How well do first-principles methods describe B2 YAg?

C44
- calculated, PET-OMat-S (machine-learned potential): 30.7 GPa
- calculated, LDA: 40.31 GPa
- calculated, WC: 42.45 GPa
- calculated, MACE-MPA-0 (machine-learned potential): 35.47 GPa
- calculated, PBEsol: 38.44 GPa
- calculated, optB88-vdW: 35.02 GPa
- calculated, PBE: 34.34 GPa
- calculated, PET-OMAD-S (machine-learned potential): 35.73 GPa
- calculated, r2SCAN: 34.26 GPa
- expt.: 37.2 GPa (300 K, experiment quoted from Morris et al. 2004)

C12
- calculated, MACE-MPA-0 (machine-learned potential): 46.09 GPa
- calculated, PBEsol: 58.33 GPa
- calculated, LDA: 65.7 GPa
- calculated, PET-OMat-S (machine-learned potential): 47.71 GPa
- calculated, WC: 67.24 GPa
- calculated, PBE: 53.28 GPa
- calculated, r2SCAN: 55.7 GPa
- calculated, optB88-vdW: 56.49 GPa
- calculated, PET-OMAD-S (machine-learned potential): 55.18 GPa
- expt.: 54 GPa (300 K, experiment quoted from Morris et al. 2004)

Volume
- calculated, optB86b-vdW: 23.41 Å³/atom
- calculated, SevenNet-l3i5 (machine-learned potential): 24.37 Å³/atom
- calculated, revTPSS: 23.37 Å³/atom
- calculated, PBE0: 24.19 Å³/atom
- calculated, r2SCAN: 23.82 Å³/atom
- calculated, PBE+D3: 23.16 Å³/atom
- calculated, PBEsol: 22.99 Å³/atom
- calculated, PBE: 24.2 Å³/atom
- calculated, LDA: 22.15 Å³/atom
- calculated, BLYP: 25.22 Å³/atom
- calculated, LAK: 25.45 Å³/atom
- calculated, PET-OMATPES (a learned potential that was trained on r2SCAN), at its own relaxed structure and not DFT's: 23.84 Å³/atom
- calculated, optB88-vdW: 23.96 Å³/atom
- calculated, HSE06: 24.22 Å³/atom
- expt.: 23.52 Å³/atom (diffraction)
- expt.: 23.70 Å³/atom (diffraction)

Formation energy
- calculated, r2SCAN+D3: -0.319 eV/atom
- calculated, HSE06: -0.324 eV/atom
- calculated, BEEF-vdW: -0.325 eV/atom
- calculated, LAK: -0.179 eV/atom
- calculated, r2SCAN0: -0.299 eV/atom
- calculated, PBE0: -0.314 eV/atom
- calculated, PET-OMATPES (a learned potential that was trained on r2SCAN), at its own relaxed structure and not DFT's: -0.342 eV/atom
- calculated, revTPSS: -0.306 eV/atom
- calculated, PET-MAD (a learned potential that was trained on r2SCAN), at its own relaxed structure and not DFT's: -0.331 eV/atom
- calculated, PBE: -0.35 eV/atom
- calculated, vdW-DF-cx: -0.365 eV/atom
- calculated, revPBE+D3: -0.302 eV/atom
- calculated, RPA, on the r2SCAN structure: -0.3 eV/atom
- calculated, LDA: -0.367 eV/atom
- expt.: -53.6 kJ/mol, or -0.278 eV/atom (formation enthalpy)

Lattice constant a
- calculated, B3LYP: 3.681 Å
- calculated, vdW-DF-cx: 3.588 Å
- calculated, LDA: 3.539 Å
- calculated, r2SCANh: 3.629 Å
- calculated, revTPSS: 3.602 Å
- calculated, rev-vdW-DF2: 3.61 Å
- calculated, r2SCAN: 3.626 Å
- calculated, PBE: 3.644 Å
- calculated, HSE06+D3: 3.569 Å
- calculated, HSE06: 3.643 Å
- calculated, MS2: 3.613 Å
- calculated, PBEsol: 3.581 Å
- calculated, r2SCAN0: 3.633 Å
- calculated, PBE0: 3.644 Å
- expt.: 3.619 Å (300 K)
- expt.: 3.62 Å (CsCl type, 298 K)

Band gap
- calculated, LAK: 0.00 eV
- calculated, HSE06: 0.00 eV
- calculated, PBE: 0.00 eV
- calculated, mBEEF: 0.00 eV
- calculated, LDA (VWN): 0.00 eV
- calculated, PBEsol: 0.00 eV
- calculated, rSCAN: 0.00 eV
- calculated, LDA: 0.00 eV
- calculated, revTPSS: 0.00 eV
- calculated, BLYP: 0.00 eV
- calculated, r2SCAN+rVV10: 0.00 eV
- calculated, r2SCAN: 0.00 eV
- calculated, r2SCAN+D3(BJ): 0.00 eV
- calculated, PBEsol+SOC: 0.00 eV
- expt.: 0 eV (B2 (CsCl type), a metal, no gap)